DFT results

SevenNet-l3i5 (machine-learned potential) predicts that L12 Ni$_3$Sn (+1% biaxial strain in the (001) plane) has an energy relative to the unstrained structure of 1.441 meV atom⁻¹ and a mean biaxial stress (tension positive) of 1.752 GPa.
PBEsol+DMFT gives YFeB (P4/nmm, no. 129) (at 4 GPa) a maximum dynamically screened moment of a d shell in the paramagnetic state of 0.465 Bohr magnetons, a max. d-shell μ$_{inst}$ of 1.773 Bohr magnetons and a quasiparticle mass enhancement of 1.354.
r²SCAN predicts that Sc$_3$CoPt$_2$ (P4/mmm, no. 123) (at 12 GPa) (remark: doubtful) has a max. atomic spin moment m$_s$ of 1.379 Bohr magnetons.
GGA-PBEsol gives Mg$_5$BeNiS$_8$ (Immm, no. 71) a VRH shear modulus G of 44.39 GPa, a VRH Young's modulus of 109.8 GPa, a Poisson's ratio (Voigt–Reuss–Hill average) of 0.237, a polycrystalline P-wave velocity of 6.689 km s⁻¹ and an aggregate shear-wave velocity V$_S$ of 3.927 km s⁻¹.
r²SCAN gives In6O (R-3m) a ρ$_{calc}$ of 5.465 g/cm³, a mean nearest-neighbour distance of 2.375 Å, a lattice constant a of 8.336 Å, a c of 21.35 Å and an In-site bond distance averaged over the first neighbor shell of 2.848 Å.
PET-OMAD-S+D3(BJ) (machine-learned potential) gives C$_4$H$_4$As$_8$ (P2$_1$/c, no. 14) (at 2 GPa) a V/N of 15.0 A^3/atom.
MGGAC predicts that Pr2O2S (P-3m1) (+1% biaxial strain in the (11-20) plane) has a total magnetic moment per atom of 0.80 μB/atom.
evGW@r2SCAN gives hafnium dioxide (HfO$_2$) (Pbcn, no. 60) (-0.75% uniaxial strain along [001]) a calculated E$_{gap}$ of 7.36 eV. When unstrained HfO2 (monoclinic, P21/c) is measured, the band gap is 5.8 eV.
GGA-PBEsol predicts that MoPt$_5$Cu$_4$ (P4/mmm, no. 123) (-1% biaxial strain in the (001) plane) has a V/N of 13.5 A^3/atom.
SevenNet-l3i5 (machine-learned potential) gives Zn3S2Te (P63mc) (remark: without LO-TO splitting) a highest phonon wavenumber at q = 0 (without LO–TO splitting) of 303 cm^-1.
SCAN0 predicts that Fr4CuBr3 (Cmmm) has a calculated E$_{gap}$ of 3.42 eV.
r2SCAN+D3(BJ) gives C$_{24}$H$_{18}$N$_6$ (P$\bar{1}$, no. 2) (at 0.5 GPa) a volume strain ε$_V$ of -3.899 %.
vdW-DF gives NaZn$_2$AlSe$_4$ (I$\bar{4}$2m, no. 121) a V/N of 26.4 A^3/atom.
LDA predicts that Al$_4$Se$_3$S$_2$ (C2/m, no. 12) (remark: doubtful: it includes the strain energy of another functional's geometry) has a formation energy per atom of -0.81 eV per atom.
GW (G₀W₀@HSE06) predicts that As$_2$SO$_2$ (P1, no. 1) (P1 order with 44% unlike pairs) has a calculated E$_{gap}$ of 4.64 eV.
PBE0@PBE gives bismuth tribromide (BiBr$_3$) (P2$_1$/c, no. 14) a calculated E$_{gap}$ of 4.12 eV.
GGA-PBEsol predicts that neptunium monosulfide (NpS) (Fm$\bar{3}$m, no. 225) has an average DOS within approximately ±0.2 eV of the Fermi level of 2.951 states/eV per atom, a mean Fermi speed of 1.154 10⁵ m/s, a spin polarization P close to the Fermi level of 78.69 % and a max. atomic spin moment m$_s$ of 3.539 Bohr magnetons. When it is measured, the ordered moment is 0.7 μB (for Np).
SCAN+rVV10 predicts that Sn$_2$CdS$_3$ (I4/mmm, no. 139) has a formation energy per atom of -0.52 eV per atom.
GGA-PBEsol predicts that USiS (P4/nmm, no. 129) (+2.4% biaxial strain in the (001) plane) has a lattice strain Δd/d$_0$ of the (001) planes of -1.004 %.
r²SCAN gives TiNbC (R3m, no. 160) a V/N of 13.7 A^3/atom.
GGA-PBEsol gives Mn$_2$CoSn (F$\bar{4}$3m, no. 216) (remark: doubtful) a V/N of 13.0 A^3/atom.
HSE predicts that WIrCu$_4$ (F$\bar{4}$3m, no. 216) has a calculated E$_{gap}$ of 0.00 eV.
OFR2 gives BaPtSi (P2$_1$3, no. 198) (remark: doubtful: it includes the strain energy of another functional's geometry) a formation energy per atom of -1.02 eV per atom.
r²SCAN predicts that Mn$_3$Cu$_5$ (P2/m, no. 10) has a formation energy per atom of -0.01 eV per atom.
HSE gives AgAuZnSiS4 (I-4) (remark: doubtful) a hole effective mass (harmonic mean over directions) of 1.009 mₑ.
rev-vdW-DF2 gives SiH$_8$ (I$\bar{4}$m2, no. 119) a V/N of 12.0 A^3/atom.
LDA predicts that Ta2Co9Ni (P4/mmm) has a calculated E$_{gap}$ of 0.00 eV.
HSE predicts that Zn$_2$Pb$_3$SnS$_6$ (P3m1, no. 156) (on the lattice of Cd2Pb3SnS6) has a calculated min. direct gap of 0.826 eV.
rev-vdW-DF2 predicts that VAs (I41md) has an optical reflectivity at a wavelength of 589 nm of 50.63 %, a RI at 589 nm of 3.425, an extinction coefficient κ (λ = 589 nm) of 2.858, a RI at 193 nm of 1.356 and an extinction coefficient κ (λ = 193 nm) of 2.791.
rev-vdW-DF2 predicts that Sn$_4$S$_4$Se$_3$Te (P3m1, no. 156) has an average DOS within approximately ±0.4 eV of the Fermi level of 0.213 states/eV per atom.
HSE gives W$_3$Pt (Pm$\bar{3}$n, no. 223) a formation energy per atom of 0.06 eV per atom.
r²SCAN predicts that Co$_4$P$_6$N$_{12}$O (I$\bar{4}$3m, no. 217) (remark: not the ground state) has a max. atomic spin moment m$_s$ of 2.616 Bohr magnetons.